Computed values

Formula  Symmetry  lab value  Functional  Mean atomic volume [Å3/atom]
Ba2ScPaO6  P4/mmm  -  r²SCAN  15.8
CoCd₂O₄  No. 70  -  r2SCAN+U  13.3
VFe₂O₅  No. 15  -  PBE+U  12.7
RhGdC₆  No. 191  -  r²SCAN  11.7
WFe₂O₆  No. 141  WFe2O6 (Pbcn): volume 10.59 Å³/atom (diffraction)  GGA-PBE  18.1
cubic potassium bismuthide  -  K3Bi (P63/mmc): volume 45.17 Å³/atom (diffraction)  r2SCAN+rVV10  38.8
MnNdGe₃  No. 8  -  r²SCAN  19.5
BeSi₂N₂Br₄  No. 4  -  r²SCAN  21.6
Lu₅Na₂Rb₃O₁₀  No. 2  -  r²SCAN  15.4
IrLiF₄  No. 121  -  r2SCAN+U  11.4
Na2S2O7  P1  Na2S2O7 (P-1): volume 12.47 Å³/atom (diffraction)  GGA-PBEsol  14.6
Zn₂Zr₇Te₂  No. 44  -  r²SCAN  22.1
hexagonal BaZrSe3  P63/mmc  -  r2SCAN+rVV10  28.3
Ni3AlC  Pm-3m  -  r²SCAN  10.4
OsO₂F  No. 5  -  r2SCAN+rVV10  11.2
thallium nitrite (TlNO₂)  No. 152  -  GGA-PBEsol  16.0